First-principles data

pre-perovskite lead titanium oxide [I4/m] was studied in r2SCAN+U, where its formation energy from the elements equals -2.5 eV/atom. As measured, PbTiO3 (P4mm) has a formation enthalpy of -1194 kJ/mol (298 K, Kubaschewski's thermochemical tables).
Zr4ON3 [Cmmm] was studied in DFT-r2SCAN, where its formation energy from the elements equals -2.1 eV/atom.
Ta11Ir4 [P4_2/mnm] was studied in DFT-PBEsol, where its formation energy from the elements equals -0.5 eV/atom.
TaIrTe4 [Pmn21] was studied in optB88-vdW, where its formation energy from the elements equals -0.3 eV/atom.
Cu2Cd2In [P-3m1] was studied in DFT-r2SCAN, where its formation energy from the elements equals 0.0 eV/atom.
Ag2CdGeS4 [I-4] was studied in DFT-r2SCAN, where its formation energy from the elements equals -0.4 eV/atom.
Within DFT-r2SCAN, CeRhCd [P-62m] is found to have a formation energy from the elements of -0.6 eV/atom.
Ba5In5O12 [P-1] was studied in DFT-r2SCAN, where its formation energy from the elements equals -2.2 eV/atom.
ThPtSn [F-43m] was studied in DFT-HSE06, where its formation energy from the elements equals -1.3 eV/atom.
Li4F3 [R-3m] was studied in DFT-r2SCAN, where its formation energy from the elements equals -2.7 eV/atom.
Within r2SCAN+rVV10, BiCuTe2 [Pnma] is found to have a formation energy from the elements of -0.1 eV/atom. In experiments on BiCuTe2 (phase not stated), the formation enthalpy is -61.3 kJ/mol (298 K, EMF).
Within r2SCAN+rVV10, TmNiSb [F-43m] is found to have a formation energy from the elements of -1.0 eV/atom.
Within DFT-r2SCAN, Cu2ZnSnTe3Se [P1] is found to have a formation energy from the elements of -0.3 eV/atom.
ordered ZnSnAs0.5P1.5 [C2] was studied in DFT-r2SCAN, where its formation energy from the elements equals -0.3 eV/atom.
Within r2SCAN+rVV10, TlPdF6 [P-1] is found to have a formation energy from the elements of -1.7 eV/atom.
Bi2SbSe [R-3m] was studied in r2SCAN+rVV10, where its formation energy from the elements equals -0.1 eV/atom.